Computed values

formula & symmetry & method & remark & heat of formation [eV atom⁻¹] & measured \\
\hline
SnCoGe & F-43m & revTPSS & - & -0.12 & - \\
LiInS2 & Pmn21 & r²SCAN+D3(BJ)-ATM & - & -1.11 & - \\
TiRuPtCu & Pmmm & r²SCAN+rVV10 & - & -0.52 & - \\
BaSb & C2/m & hybrid DFT (HSE06) & doubtful: it includes the strain energy of another functional's geometry & -1.10 & - \\
ordered Sn0.5Si0.5As & I-42d & MS-B86bl & - & 0.13 & - \\
HfSe2BrCl & P1 & rVV10 & - & -1.28 & - \\
GeSc2Te4 & R3m & TM & doubtful: it includes the strain energy of another functional's geometry & -0.88 & - \\
Cs2KInBr3Cl & Pm & DFT (r2SCAN) & - & -1.80 & - \\
BeSiBiSb & Cc & AM05 & - & 0.23 & - \\
AgTaPt2 & Pmm2 & optB88-vdW & doubtful: it includes the strain energy of another functional's geometry & -0.32 & - \\
CaLaAuZn & F-43m & hybrid DFT (HSE06) & - & -0.55 & - \\
HfAl5 & Cmmm & TPSS & - & -0.21 & - \\
Y3Al & Pm-3m & DFT (r2SCAN) & - & -0.21 & - \\
La2YScO6 & P-6m2 & MACE-MPA-0 (machine-learned potential) & - & -3.40 & - \\
Pt5PdSi3 & Amm2 & MS-B86bl & doubtful: it includes the strain energy of another functional's geometry & -0.65 & - \\
ZrHf3Al2C2 & P3m1 & hybrid DFT (HSE06) & doubtful: it includes the strain energy of another functional's geometry & -0.80 & - \\
Nb6CN2 & P312 & r²SCAN+SOC & - & -0.93 & - \\
WTiPd4 & P4/mmm & DFT-PBEsol & - & -0.31 & - \\
Rb2LiAlF6 & Fm-3m & DFT (LDA) & - & -3.41 & - \\
AlB2-type manganese diboride & P6/mmm & DFT (r2SCAN) & - & -0.35 & formation enthalpy = -63.3 kJ/mol (298 K, solution calorimetry) \\
MgHg2Zn2Se5 & I-4m2 & LAK & doubtful: it includes the strain energy of another functional's geometry & -0.65 & - \\
CoSnSi & F-43m & MACE-MPA-0 (machine-learned potential) & - & -0.13 & - \\
LaLiBi2 & P4/nmm & DFT-PBEsol & - & -0.79 & - \\
TaNbTi2C3 & R3m & rev-vdW-DF2 & doubtful: it includes the strain energy of another functional's geometry & -0.75 & - \\
HfPt7 & Fm-3m & MACE-MPA-0 (machine-learned potential) & - & -0.54 & - \\
Li2HgGeTe4 & I-42m & vdW-DF-cx & doubtful: it includes the strain energy of another functional's geometry & -0.38 & - \\
VMoPtNi & Pmmm & DFT (LDA) & - & -0.31 & - \\
Ta3MoZn2C2 & P3m1 & r²SCAN+SOC & - & -0.37 & - \\
In6As2PSb3 & C2/m & TM & doubtful: it includes the strain energy of another functional's geometry & -0.03 & - \\
Al3GaS2Se4 & Cm & DFT (r2SCAN) & - & -0.97 & - \\
Ag5InGe & P4/mmm & DFT (LDA) & doubtful: it includes the strain energy of another functional's geometry & 0.07 & - \\
SnPtS2Se2 & P-3m1 & r²SCAN+D3(BJ) & - & -0.52 & - \\